First-principles data

Bi₂Na₂S₃Se (space group Imm2), uniaxial strain ε = -1.6% along [001]; GGA-PBE; cell volume per atom 24.5 Å³ per atom
Li₂Cs₂TeSe₃ (space group P3m1), under 0.5 GPa; GGA-PBE; cell volume per atom 35.6 Å³ per atom
Al₂TeSe (space group R3m); PET-OMat-S+D3(BJ) (machine-learned potential); cell volume per atom 27.4 Å³ per atom
Ag₂LaLi (space group P4/mmm), uniaxial strain ε = +1.6% along [110]; rSCAN; cell volume per atom 23.4 Å³ per atom
Al₆PAs₃Sb₂ (space group Cm), under 2 GPa; PET-OMAD-S (machine-learned potential); cell volume per atom 23.6 Å³ per atom
cubic strontium titanium trioxide, under 4.5 GPa; rSCAN; cell volume per atom 11.7 Å³ per atom [measured: SrTiO3 (Pm-3m) at ambient pressure: volume 11.85 Å³/atom (diffraction)]
anhydrous lithium hydroxide (space group P4/nmm), -1% equibiaxial strain in (001); LDA; cell volume per atom 7.9 Å³ per atom [measured: unstrained LiOH (P4/nmm): volume 9.08 Å³/atom (diffraction)]
Mg10TlGa (space group C2), -1.5% biaxial strain in the (001) plane; LAK; cell volume per atom 21.6 Å³ per atom
zirconium titanate (space group Pmc2₁); GGA-PBE; cell volume per atom 11.3 Å³ per atom
ZrNb3Si4 (space group Pm), at 2 GPa; r²SCAN; cell volume per atom 15.7 Å³ per atom
MgGeO₂ (space group P4mm), under 3 GPa; rev-vdW-DF2; cell volume per atom 13.7 Å³ per atom
Cu2Co2AsSb (space group P4mm), -0.75% uniaxial strain along [110]; SevenNet-l3i5 (machine-learned potential); cell volume per atom 14.4 Å³ per atom